TaWAu intermetallic (No. 129) by r2SCAN -> volume 16.9 Å³ per atom
TiAgCuAl (P4mm) by r2SCAN -> volume 15.0 Å³ per atom
Sc2Cu2In (P4/mbm) by PBEsol -> volume 17.4 Å³ per atom
MoNCl3 (P-1) by rVV10 -> volume 24.6 Å³ per atom; vs lab value: volume = 24.49 Å³/atom (diffraction)
HgAlGaSe2Te2 (No. 5) by HSE06 -> volume 29.6 Å³ per atom
PtNi5 intermetallic (No. 123) by MEAM (force field) -> volume 11.8 Å³ per atom
CoTiRhSe4 (cobalt titanium rhodium selenide) (No. 8) by MACE-MPA-0 (machine-learned potential) -> volume 18.2 Å³ per atom
InGa2AlP2N2 (No. 3) by r2SCAN -> volume 16.4 Å³ per atom
LaAgOSe (P4/nmm) by HSE06 -> volume 20.1 Å³ per atom
K5CuBi2 intermetallic (No. 166) by r2SCAN -> volume 37.6 Å³ per atom
Sr2Y2Au2Se3S3 (No. 6) by PBEsol -> volume 24.2 Å³ per atom
Ag4Pd2InSb (Immm) by r2SCAN -> volume 18.1 Å³ per atom
DyTi2In3Ga intermetallic (No. 42) by PBEsol -> volume 20.2 Å³ per atom
Li3WO3F3 (No. 146) by PET-MAD-S 1.6 (machine-learned potential) -> volume 10.2 Å³ per atom
Pd3Mg (Fmmm) by PBEsol -> volume 15.0 Å³ per atom
Al3GaTeSeS2 (No. 8) by rev-vdW-DF2 -> volume 24.8 Å³ per atom
Ba5SrSO5 (No. 8) by r2SCAN -> volume 22.5 Å³ per atom
Sr4Ag (Fmmm) by PET-OMat-S (machine-learned potential) -> volume 44.5 Å³ per atom
Y4InS3 (yttrium indium sulfide) (No. 139) by PBEsol -> volume 22.5 Å³ per atom
RhNi3Si2 (rhodium nickel silicide) (No. 26) by r2SCAN -> volume 11.5 Å³ per atom
Sc3Ru4In (C2/m) by HSE06 -> volume 16.2 Å³ per atom
W2S5O (No. 139) by PET-OMAD-S (machine-learned potential) -> volume 22.6 Å³ per atom
Al5InGa2Te4Se4 (No. 6) by PET-MAD-S 1.6+D3(BJ) (machine-learned potential) -> volume 28.2 Å³ per atom
Pt3Cu4 (I4/mmm) by PBEsol -> volume 13.0 Å³ per atom